LDA run on RuFe2Cr [P4mm] (remark: not the ground state; doubtful: it includes the strain energy of another functional's geometry) finished: formation energy = 0.13 eV per atom
r2SCAN run on Bi6Sn3Ce2La [C2/m], uniaxial strain ∥ [010]: +2% finished: density of states within about 0.4 eV of the Fermi level = 1.374 states/eV per atom, energy relative to the unstrained cell = 1.624 meV/atom, uniaxial stress, positive in tension = 0.833 GPa
r2SCAN run on Mn5WSc4 [P4/mmm] (remark: doubtful) finished: lowest optical phonon at the zone centre (negative if imaginary) = 55.41 cm⁻¹
PBEsol run on Pr2O2S [P-3m1], +0.5% biaxial strain parallel to (11-20) finished: lattice constant a = 3.895 Å, lattice constant c = 6.713 Å, density = 6.538 g/cm³, mean distance to the nearest neighbour = 2.442 Å, shortest distance from Pr to its first shell of neighbours = 2.323 Å, longest distance from Pr to its first shell of neighbours = 2.357 Å [expt.: unstrained Pr2O2S (hexagonal, P-3m1): a = 3.974, c = 6.825 Å, density 6.16 g/cm³]
mBEEF run on InS [Pnnm], +1.5% shear strain between [010] and [001] finished: mean electron effective mass = 0.41 electron masses [expt.: unstrained InS (orthorhombic, Pnnm): electron mass 0.4 m_e]
AM05+SOC run on Ir2USi2 [I4/mmm] finished: net magnetic moment = 0.00 μB per atom
PBEsol run on MgCd2Zn2O5 [P1], -3% biaxial strain in the (001) plane (remark: doubtful: it relaxed to a cell whose proportions differ from the given one's by over 8%) finished: volume = 13.2 Å³ per atom
WC run on GeP [R-3m] finished: theoretical band gap = 0.00 eV [expt.: GeP (C2/m): band gap 0.9 eV]